First-principles data

* Al2BiScO6 (#146): HSE calculated direct gap Eg,dir 4.337 eV
* ordered Ta0.5Nb0.5W (#10): r²SCAN+SOC density of states N(E) averaged over approximately EF ± 0.2 eV 0.686 states/eV per atom, avg. Fermi velocity vF 5.690 10⁵ m/s
* SnGe5Se2Te4 (Cm), +1% uniaxial strain along [001]: GGA-PBE cell length a 14.04 Å, unit-cell parameter b 4.186 Å, unit cell dimension c 12.21 Å, D_calc 5.760 g cm⁻³, mean NN distance 2.763 Å, minimum first-shell distance around Sn 2.843 Å
* ordered Hf0.5Zr0.5O2 (#7), (001)-plane biaxial strain: -2.4%: HSE06@PBE calculated band gap 6.09 eV
* TaNa2O3 (#12): PET-OMat-S (machine-learned potential) average volume per atom 12.1 Å³ per atom
* Ag2Ba2PSb (#187): GGA-PBEsol single-crystal elastic constant C44 28.30 GPa
* IrLaSi3 (#107), (110)-plane biaxial strain: -2.25%: r²SCAN (remark: without LO-TO splitting) top zone-centre optical mode 402 cm-1
* Se (#152), +3% [11-20]/[1-100] shear strain: PBE+D3 strain-induced change in total energy 0.697 meV per atom, shear stress τ 0.291 GPa
* VHfCa2O6 (#123): HSE (remark: doubtful) highest spin moment of any atom 0.766 Bohr magnetons
* GaCo2LiO4 (#12), (001)-plane biaxial strain: +1%: GGA-PBEsol strain-induced change in total energy 1.134 meV per atom, average in-plane normal stress (+ tensile, − compressive) 2.035 GPa
* LiNbO3-type TiZnO3, uniaxial strain ∥ [1-100]: +1.5%, transverse dimensions constant: GGA-PBE mh* (harmonic average over directions) 1.983 m₀, strain-induced change in total energy 1.881 meV per atom, σ_uniaxial (tensile > 0) 4.136 GPa
* zinc-blende GaN (#216), 4.5 GPa: MACE-MPA-0 (machine-learned potential) average volume per atom 11.4 Å³ per atom; vs measured: GaN (P63mc) at ambient pressure: volume 11.52 Å³/atom (diffraction)
* Zn2CdS2Se (#156), (0001)-plane biaxial strain: +1.2%: mBJ average electron effective mass 0.24 m₀
* Al2Ga3InN6 (#156), (11-20)-plane biaxial strain: +1%: GGA-PBEsol average electron effective mass 0.19 m₀
* VNbTaN3 (#6), (100)-plane biaxial strain: +1.2%: r²SCAN longest Nb bond length in the first coordination shell 2.236 Å, lattice strain perpendicular to the (100) planes -0.625 %
* Pd3Sn (P-6m2), +2.4% biaxial strain in the (0001) plane: DFT-LDA average volume per atom 16.5 Å³ per atom; vs measured: unstrained Pd3Sn (Pm-3m): volume 15.61 Å³/atom (diffraction)